Calculated properties

anti-K2NiF4-type Ba4Sb2O by MACE-MPA-0+D3(BJ) (machine-learned potential) → ΔH_f -1.57 eV/atom
Ga4Te2SeS in Cm by SCAN (remark: doubtful: it includes the strain energy of another functional's geometry) → ΔH_f -0.50 eV/atom
trigonal InAl3B2N6 in #156 by PET-OMAD-S (machine-learned potential) (remark: doubtful: it includes the strain energy of another functional's geometry) → ΔH_f -0.78 eV/atom
Bi2ScAlO6 in P-6m2 by SevenNet-0 (machine-learned potential) → ΔH_f -2.16 eV/atom
tetragonal LaZn2SnAs (lanthanum zinc tin arsenide) in #129 by GGA-PBE → ΔH_f -0.47 eV/atom
PdAg4Cd2Au in R-3m by MACE-MPA-0 (machine-learned potential) → ΔH_f -0.10 eV/atom
rhombohedral PbTiSb2 (lead titanium antimonide) in #160 by GGA-PBEsol (remark: doubtful: it includes the strain energy of another functional's geometry) → ΔH_f 0.21 eV/atom
cubic LiInAuSn intermetallic in #216 by DFT-LDA → ΔH_f -0.25 eV/atom
HfTi2MoSi4 in Pmm2 by GGA-PBE → ΔH_f -0.40 eV/atom
orthorhombic Hf2ZrO6 (hafnium zirconium oxide) in #71 by DFT-LDA (remark: doubtful: it includes the strain energy of another functional's geometry) → ΔH_f -3.84 eV/atom
monoclinic TaNbW2 intermetallic in #12, C2/m order with 44% unlike pairs by GGA-PBEsol → ΔH_f -0.06 eV/atom
orthorhombic ScTaH2 (scandium tantalum hydride) in #47 by r2SCAN meta-GGA (remark: doubtful: it includes the strain energy of another functional's geometry) → ΔH_f -0.33 eV/atom
delafossite CuAlO2 in R-3m by GGA-PBE → ΔH_f -2.08 eV/atom
trigonal MoCrC2 (molybdenum chromium carbide) in #164 by SevenNet-0 (machine-learned potential) → ΔH_f 0.03 eV/atom
tetragonal CaSnZr2O6 (calcium tin zirconium oxide) in #123 by GGA-PBEsol → ΔH_f -2.83 eV/atom
monoclinic CoNi3Cu2Sn2 intermetallic in #6 by MACE-MPA-0 (machine-learned potential) → ΔH_f -0.06 eV/atom
La2O3 in P6/mmm by GGA-PBE (remark: doubtful: it includes the strain energy of another functional's geometry) → ΔH_f -3.24 eV/atom; vs measured: La2O3 (hexagonal, P-3m1): formation enthalpy = -428.7 kcal/mol (298.15 K)
orthorhombic GeSc2Te4 in #67 by PET-OMAD-S (machine-learned potential) → ΔH_f -0.81 eV/atom
Na4ReN2S in P4/mmm by DFT-LDA (remark: doubtful: it includes the strain energy of another functional's geometry) → ΔH_f -0.68 eV/atom
trigonal HfTiN2 (hafnium titanium nitride) in #156 by MACE-MPA-0 (machine-learned potential) → ΔH_f -1.79 eV/atom
HfTi3Si2Ge2 in Pm by PET-MAD-S 1.6 (machine-learned potential) → ΔH_f -0.70 eV/atom
monoclinic Cd4SSeTe2 in #8 by GGA-PBEsol → ΔH_f -0.45 eV/atom
monoclinic Ni3Cu3Sn2 intermetallic in #6 by LAK (remark: doubtful: it includes the strain energy of another functional's geometry) → ΔH_f 0.03 eV/atom
rhombohedral InGa4AsSb4 in #160 by MACE-MPA-0 (machine-learned potential) → ΔH_f -0.15 eV/atom
rock-salt indium phosphide in #225 by SevenNet-l3i5 (machine-learned potential) → ΔH_f 0.00 eV/atom; vs measured: InP (F-43m): formation enthalpy = -88.7 kJ/mol (298 K)
rhombohedral Hf2Zr3C5 (hafnium zirconium carbide) in #166 by GGA-PBEsol → ΔH_f -0.97 eV/atom
rhombohedral Si5Ge4Sn in #160 by rev-vdW-DF2 (remark: doubtful: it includes the strain energy of another functional's geometry) → ΔH_f 0.07 eV/atom
cubic CoPt intermetallic in #221 by GGA-PBEsol → ΔH_f 0.12 eV/atom; vs measured: CoPt (P4/mmm): formation enthalpy = -26.8 kJ/mol (ordered)
CsICl2 in R-3m by DFT-LDA → ΔH_f -1.44 eV/atom; vs measured: formation enthalpy = -511 kJ/mol (powder, reaction calorimetry with aqueous silver nitrate)
trigonal Pb2GeS3 in #164 by GGA-PBEsol → ΔH_f -0.45 eV/atom
hexagonal BaCo9As3P2 in #194 by GGA-PBE → ΔH_f -0.40 eV/atom
PdCd3 in Pm-3m by DFT-LDA → ΔH_f -0.23 eV/atom